Calculated properties

Calculations on a titanium-for-tantalum substitution in ordered Ta<sub>0.4</sub>Nb<sub>0.6</sub>Ru (P2/m) (1 in every 6 substituted) with optB88-vdW (remark: doubtful: it includes the strain energy of another functional's geometry) yield an energy of substitution of -0.65 eV. Calculations on Na<sub>2</sub>CrF<sub>4</sub> (P2<sub>1</sub>/c) with HSE yield a calculated width of the largest electronic gap close to E<sub>F</sub> of 3.560 eV, a calculated ε(lowest unoccupied) − ε(highest occupied) of 3.560 eV and a maximum local spin moment of 3.312 μB. Calculations on the (100) surface of Ag7Cu (Cmmm) (7.8 Å film) with PET-OMat-S (machine-learned potential) yield a surface energy σ of 0.86 J/m2. With PET-OMat-S (machine-learned potential), we obtain for the Cs<sub>2</sub>TaBr<sub>6</sub>(0001) surface (P-3m1) (film 6.3 angstroms in thickness) a surface energy σ of 0.01 J/m2. With r2SCAN+SOC, we obtain for the (100) surface of Y2Pd2In (P4/mbm) (11.5 Å film) a surface energy σ of 1.40 J/m2. With HSE, we obtain for NiHgF<sub>6</sub> (R-3) a calculated width of the largest electronic gap close to E<sub>F</sub> of 3.187 eV and a calculated ε(lowest unoccupied) − ε(highest occupied) of 3.187 eV. With r²SCAN, we obtain for the (010) surface of Sr2AgAl (P21/m) (7.0 Å film) a surface energy σ of 0.64 J/m2. With BEEF-vdW, we obtain for the neutral magnesium vacancy in Na<sub>2</sub>MgZrSe<sub>4</sub> (P2/m) (supercell of 32 atoms) (remark: doubtful) a cell spin magnetic moment of 0.148 μB and a maximum local spin moment of 0.018 μB. With DSH, we obtain for wurtzite-derived MgGeN<sub>2</sub> a calculated width of the largest electronic gap close to E<sub>F</sub> of 4.891 eV and a calculated ε(lowest unoccupied) − ε(highest occupied) of 4.891 eV. As measured, MgGeN2 (Pna21) has a band gap of 4.28 eV (film, optical transmittance). Calculations on Co substituting for Mg (4-fold site) in Mg9Si5 (P63/m) (1 in 18) with HSE (remark: doubtful: it includes the strain energy of another functional's geometry) yield an energy of substitution of 1.68 eV. With GGA-PBEsol, we obtain for a (001) slab of TiMoAl<sub>4</sub> (t<sub>film</sub> ≈ 12 Å, surface ∥ parent {001}_tet) an electronic density of states near the Fermi level (within about 0.2 eV) of 0.619 states/eV per atom and a maximum local spin moment of 0.000 μB. With r²SCAN, we obtain for the Au<sub>3</sub>InSb<sub>2</sub>(100) surface (I4/mmm) (film 5.9 angstroms in thickness) an average nearest-neighbour interatomic distance of 2.751 Å, a height difference between the highest and lowest nuclei in the film of 4.196 Å and a minimum nearest-neighbour distance of 2.661 Å.